DFT results

DFT-HSE06 gives ZrAgCd₂ (#123) (constrained to the ZrAgIn₂ lattice) a calculated band gap of 0.00 eV.
DFT-HSE06 predicts that SrNi₂Si (#166) has a calculated band gap of 0.00 eV.
evGW0@r2SCAN predicts that Be₂SnSiAs₄ (#82) (+0.8% biaxial strain parallel to (110)) has a calculated band gap of 1.34 eV.
r2SCANh gives YInSb₂S₈ (#12) a calculated band gap of 1.08 eV.
DD-RSH-CAM predicts that HfSSe (P3m1) has a calculated band gap of 1.11 eV.
HSE12s gives Na4Cu2PSb (Amm2) a calculated band gap of 1.25 eV.
r2SCAN0 predicts that WAlO₄ (#12) has a calculated band gap of 3.32 eV.
r2SCAN0+SOC gives In₇PAs₄Sb₂ (#160) (remark: doubtful: the k-mesh, or the interpolation on it, may be too coarse) a calculated band gap of 0.40 eV.
BLYP gives CdAlAsO (#29) a calculated band gap of 0.43 eV.
DFT-HSE06 gives Na₂HgGeSSe₃ (#8) a calculated band gap of 1.40 eV.
GLLB-SC gives 2H delafossite AgAlO₂ (+1% uniaxial strain parallel to [0001]) a calculated band gap of 2.50 eV. When unstrained AgAlO2 (orthorhombic β, Pna21) is measured, the band gap is 2.95 eV.
SOGGA predicts that LaRu2Zn3 (P6/mmm) has a calculated band gap of 0.00 eV.
DFT-r2SCAN gives SrInS₂Cl (#12) (constrained to the SrBiS₂Cl lattice) a calculated band gap of 1.67 eV.
SCAN gives Zr₂InAl (#123) a calculated band gap of 0.00 eV.
evGW0@r2SCAN gives vacancy-ordered double perovskite Rb₂SnCl₆ (-1% uniaxial strain parallel to [001]) a calculated band gap of 5.74 eV. As measured, unstrained Rb2SnCl6 (Fm-3m) has an optical gap of 4.42 eV (powder, diffuse reflectance).
HSE03 gives Ge₃Te₄ (#166) a calculated band gap of 0.00 eV.
DFT-PBEsol predicts that FeNi₂Te₄ (#12) (+2% biaxial strain parallel to (001)) has a calculated band gap of 0.00 eV.
MS0 predicts that MgY₂Al (#71) has a calculated band gap of 0.00 eV.
DFT-HSE06 predicts that Zr4O2SbS (P-6m2) has a calculated band gap of 0.00 eV.
HSE06+D3(BJ) gives AlGaS₂ (#8) a calculated band gap of 2.44 eV.
DFT-r2SCAN gives NaAsCO (#148) a calculated band gap of 1.85 eV.
vdW-DF3-opt1 gives Li₂In (#63) a calculated band gap of 0.00 eV.
DFT-HSE06 gives Sr₃CuAg₂As₃ (#155) (-3% biaxial strain parallel to (101̄0)) a calculated band gap of 0.00 eV.
DSH gives Ba3Sb2O8 (R-3m) (+1.2% biaxial strain in the (0001) plane) a calculated band gap of 6.44 eV.
DFT-r2SCAN predicts that Cu₃Al₂NiO₆ (#12) has a calculated band gap of 0.00 eV.
r2SCAN+rVV10 predicts that Sc₆Co₄NiPd (#139) has a calculated band gap of 0.00 eV.
revPBE0 predicts that ZnInNO (Pmc21) has a calculated band gap of 2.04 eV.
r2SCAN+SOC gives ZnIn₂S₂Se₂ (#1) (P = 4 GPa) a calculated band gap of 1.72 eV.
HISS gives GaPSSe3 (P1) (+1.5% biaxial strain in the (001) plane) a calculated band gap of 3.04 eV.
sX-LDA gives Al₂PAs (#11) a calculated band gap of 0.69 eV.
HSE12s gives RuAl₃ (#223) a calculated band gap of 0.00 eV.
DFT-HSE06 predicts that Ta₂Se₅ (#12) has a calculated band gap of 0.00 eV.